Calculations on orthorhombic Cd₂Co₂N [Cmmm] with PET-OMat-S (machine-learned potential) (remark: not the ground state) yield a V/N of 13.9 Å3/atom.

With PBEsol, we obtain for monoclinic VNb₂TaO₁₀ [Pm] (-1% uniaxial deformation along [010]) a V/N of 13.3 Å3/atom.

When Si (Cmcm) is measured, the band gap is 1.29 eV (powder, optical absorption edge). With r2SCAN, we obtain for open-framework Si (Si24) [Cmcm] a calculated energy band gap of 0.70 eV.

Calculations on rhombohedral PtCo₃Si₄ [R3] with PET-OMat-S (machine-learned potential) yield an isotropic shear modulus μ (Hill approximation) of 75.09 GPa, a VRH Young's modulus of 200.9 GPa, a C11 of 306.3 GPa, a C12 of 154.4 GPa, a C13 of 146.4 GPa and a C33 of 348.2 GPa.

With PBE, we obtain for orthorhombic TaTiLaO₆ [Pna2₁] (biaxially strained by -1.5% in the (001) plane) a V/N of 12.6 Å3/atom.

With LDA, we obtain for orthorhombic GaIn₃Te₃Se [Immm] (+2.4% uniaxial deformation along [100]) an electronic density of states near the Fermi level (within about 0.2 eV) of 0.423 states/eV per atom.

With rSCAN, we obtain for tetragonal AlTi [P4/nmm] (-1% uniaxial deformation along [100]) a V/N of 16.2 Å3/atom.

With PBEsol, we obtain for tetragonal Al₅Ni₃ [P4/mmm] (+2% biaxial strain in (001), no Poisson relaxation) an average nearest-neighbour interatomic distance of 2.559 angstrom, a minimum first-shell coordination distance d_min of Al of 2.504 angstrom and a distance from Al to its farthest first-shell neighbor of 2.768 angstrom.

With SCAN, we obtain for InGaS2 [I222] (remark: doubtful: it includes the strain energy of another functional's geometry) a ΔHf of -0.56 eV atom⁻¹.

With PET-OMat-S (machine-learned potential), we obtain for Hf6CN5 [P-3m1] (-1% uniaxial strain along [1-100]) a V/N of 11.8 Å3/atom.

Calculations on tetragonal Y₃Si₆N₁₁ [P4bm] (+1% uniaxial deformation along [001]) with GFN1-xTB (tight binding) yield a calculated energy band gap of 0.52 eV.

Calculations on trigonal ZnMgSSe [P3m1] with HSE06@PBE yield a calculated Eg^dir of 2.598 eV.

Calculations on monoclinic MnPtAgF₆ [Cc] with r2SCAN yield a total magnetic moment per atom of 0.00 μB/atom.

With GFN1-xTB (tight binding), we obtain for hexagonal ordered Si₀.₅Sn₀.₅ [P6₃/mmc] (remark: doubtful: it relaxed to a cell whose proportions differ from the given one's by over 8%) an energy relative to the R3m phase of -268.9 meV per atom.

Calculations on tetragonal CoFeNa₂As₂ [P4̄m2] with PET-OMat-S (machine-learned potential) yield a ΔHf of -0.32 eV atom⁻¹.

Calculations on hexagonal AlMn₆BSb [P6̄] (ferromagnetic (0001) sheets with alternating magnetization) with SCAN yield an electronic density of states near the Fermi level (within about 0.2 eV) of 0.603 states/eV per atom, a spin polarisation of the electronic states near the Fermi level of -21.37 % and a highest spin magnetic moment among all atomic sites of 3.495 Bohr magnetons.

Calculations on orthorhombic NiPtCoFe [Pmm2] with vdW-DF-C09 yield a V/N of 12.0 Å3/atom.

With revPBE, we obtain for trigonal ordered Mg₀.₂₅Cd₀.₇₅Se [P3m1] a V/N of 30.5 Å3/atom.

With PBEsol, we obtain for Zr3Ta2Si3 [P63/mcm] a ΔHf of -0.84 eV atom⁻¹.

With PET-MAD-S 1.6 (machine-learned potential), we obtain for AgCuPdSb [F-43m] a frequency of the lowest Γ-point optical mode (negative values denote imaginary frequencies) of 73.44 cm⁻¹.

With PBEsol, we obtain for Zn4SeTe3 [P-4m2] a hole effective mass (harmonic mean over directions) of 0.191 m_e.

Calculations on trigonal ordered Ga₀.₅Al₀.₅N [P3m1] (at the lattice parameters of InAlN₂) with SevenNet-l3i5 (machine-learned potential) yield an isotropic shear modulus μ (Hill approximation) of 90.20 GPa, a VRH Young's modulus of 206.7 GPa, a C11 of 235.3 GPa, a C12 of 49.96 GPa, a C13 of 22.49 GPa and a C33 of 218.5 GPa.

Calculations on epsilon-InSe with PBE+D3(BJ) yield a V/N of 29.0 Å3/atom.

Calculations on WMoGe2Si2 [Cm] (+2.4% biaxial strain in the (010) plane) with SCAN yield a calculated energy band gap of 0.00 eV.

Calculations on tetragonal CdZr₂ [I4/mmm] (at the lattice parameters of Zr₂Ag) with PBEsol yield an electronic density of states near the Fermi level (within about 0.2 eV) of 1.142 states/eV per atom, an avg. Fermi velocity vF of 3.168 10⁵ m/s, a direction-averaged Drude plasma frequency of 4.340 eV, a basal-plane Drude plasma energy ħω_p of 4.418 eV, an unscreened plasma frequency along c of 4.182 eV and a ρ0λ averaged over transport directions of 10.51 10⁻¹⁶ Ω m².

With MACE-MPA-0 (machine-learned potential), we obtain for Au2InSn2Sb [P-4m2] an isotropic shear modulus μ (Hill approximation) of 7.49 GPa, a VRH Young's modulus of 21.63 GPa, a C11 of 77.94 GPa, a C12 of 63.89 GPa, a C13 of 51.30 GPa and a C33 of 91.75 GPa.

With HSE06@PBE, we obtain for rhombohedral AuLiF₆ [R3̄] (biaxially strained by -1.6% in the (0001) plane) a calculated Eg^dir of 4.409 eV.

With GFN1-xTB (tight binding), we obtain for W4S3Se5 [Cm] (+1.5% biaxial strain in the (100) plane) a hole effective mass (harmonic mean over directions) of 0.655 m_e, a strain energy of 5.307 meV per atom and a mean in-plane normal stress in the tension-positive convention of 3.047 GPa.

Calculations on rhombohedral GaScSe₂Te [R3m] with PBE+D3(BJ) yield a V/N of 24.2 Å3/atom.

Calculations on cubic Mg₃Sb₂P₄ [P4̄3m] with PBE (remark: without LO-TO splitting) yield a highest phonon wavenumber at q = 0 (without LO–TO splitting) of 316 cm⁻¹.

Calculations on tetragonal ordered Mg₀.₅Zn₀.₅O [P4/mmm] with LDA yield an average electron effective mass of 0.25 m_e.

Calculations on CoPtPdMn [Pmmm] with PBE (remark: not the ground state) yield a density of 12.30 g/cm3, an average nearest-neighbour interatomic distance of 2.688 angstrom, a unit cell dimension a of 3.729 angstrom, a cell parameter along the b axis of 3.871 angstrom, a length of lattice vector c of 3.885 angstrom and a mean distance between the manganese site and the 12 closest atoms of 2.707 angstrom.